Pa3Si (I4/mmm) was studied in r²SCAN, where its formation energy equals -0.3 eV per atom.
Ga5O7 (Pc) was studied in r²SCAN, where its magnetic moment equals 0.0 μB per atom.
Within r²SCAN, Al30MgO45 (R3) is found to have a volume of 9 Å³ per atom.
Within r²SCAN, Ga2GeO5 (P-1) is found to have a shear modulus of 85 GPa and a Young's modulus of 217 GPa.
Within GGA-PBEsol, Ba5O12Zr4 (I4/mmm) is found to have a magnetic moment of 0.0 μB per atom.
The (001) surface of Nb4C3 (C2/c) (sites: 2) was studied in RPA, on RPBE's structures, where its adsorption energy of CO in the RPA equals -1.97 eV.
CHg2V2 (P-3m1) was studied in r²SCAN, where its density equals 11.45 g/cm³, its cohesive energy equals 3.84 eV/atom and its states at Fermi level equals 0.433 per eV per atom.
Ca7In2O10 (P-1) was studied in r²SCAN, where its bulk modulus equals 115 GPa.
Cd27Be6Ga2S35 (P1) was studied in r2SCANh, where its volume equals 23 Å³ per atom.
Fe3Co7 (P4/mmm) was studied in r²SCAN, where its volume equals 11 Å³ per atom.
NbPt (P4/mmm) was studied in r²SCAN, where its formation energy equals -0.7 eV per atom.
Within r2SCAN+rVV10, GeP2Zn (P-4m2) is found to have a formation energy of -0.2 eV per atom. Measurements on GeP2Zn (I-42d) find a formation enthalpy of -96.7 kJ/mol.
BaIn7Sc6Te14 (R-3) (compare: mixture) was studied in RPBE against the same mixture relaxed again, where its energy in RPBE above the mixture of its competing phases equals 21 meV per atom.
Li2NbPN4 (Pc) was studied in r²SCAN, where its magnetic moment equals 0.0 μB per atom.
Within r2SCAN+rVV10, KSmTe2 (R-3m) is found to have a volume of 36 Å³ per atom.
Within r²SCAN, Mg22O27Ti6 (Cmmm) (remark: the magnetic order is undecided) is found to have a largest atomic moment of 0.06 μB, a magnetisation of 0.01 T, a size of the spin polarisation at Fermi level of 23 % and a lead of parallel spins over the best other order of 1 meV per magnetic atom.
Within HSE, AlCu2InSSe3 (P1) is found to have a theoretical band gap of 1.6 eV.
Sc13N15 (P4/mmm) was studied in r²SCAN, where its volume equals 12 Å³ per atom.
Within r²SCAN, Bi4Pb3Pd3 (P4/m) is found to have a formation energy of -0.2 eV per atom.
Within r²SCAN, the (0001) surface of KW19N30 (P-62m) is found to have a surface energy of 0.4 J/m².
LiLuTe2 (P-3m1) was studied in r²SCAN, where its volume equals 28 Å³ per atom.
B2BaCdPt4 (I-42m) was studied in GGA-PBEsol, where its magnetic moment equals 0.0 μB per atom.
CsNO3 (R3m) was studied in HSEsol, where its volume equals 20 Å³ per atom. In experiments on CsNO3 (P31), the volume is 18.00 Å³/atom (diffraction).
Within r²SCAN, the (001) Ga10PdTi4Zn surface (Pmmm) (remark: on the PdZn side of (001), next to Pd and Zn) is found to have an energy of H2's fragments side by side in r2SCAN of 0.13 eV.